formula  symmetry  functional  remark  computed band-gap energy [eV]  measured
BiSiTe₃  P3̄1m, no. 162  GW (G₀W₀@r²SCAN)  -  1.35  BiSiTe3 (R-3): band gap = 0.25 eV (infrared absorption edge)
BaMoF₅  P2₁2₁2₁, no. 19  HSE06  -  4.02  -
Fr₂LiLaBr₆  Fm3̄m, no. 225  r²SCAN+rVV10  -  4.43  -
BaRh₃BAs  Cmcm, no. 63  r²SCAN  -  0.00  -
Li₄CrO₅  C2/c, no. 15  r²SCAN  -  1.46  -
C8H5BrN4  P21/c  HSE06  -  3.97  -
Y₂CoIrGa  Imm2, no. 44  r²SCAN  -  0.00  -
MnTi₃(PO₄)₆  R3, no. 146  r²SCAN+U  -  0.00  -
CaYAgSe₃  P2₁/m, no. 11  HSE06  -  1.59  -
TbMnO₄  I4₁/amd, no. 141  HSE06  4f levels left out  3.13  -
Cu₃TcCl₈  C2, no. 5  HSE06  -  0.00  -
CaZrO₃  I4/mcm, no. 140  HSE06  -  5.36  -
Ra₂MgWO₆  Fm3̄m, no. 225  HSE06  -  4.37  -
Ba₅Hf₂N₆  P1̄, no. 2  r²SCAN  -  1.91  -
Ba2AuO3  Cmcm  HSE06  -  3.35  -
KNa2AsS4  I-42m  HSE06  -  3.12  -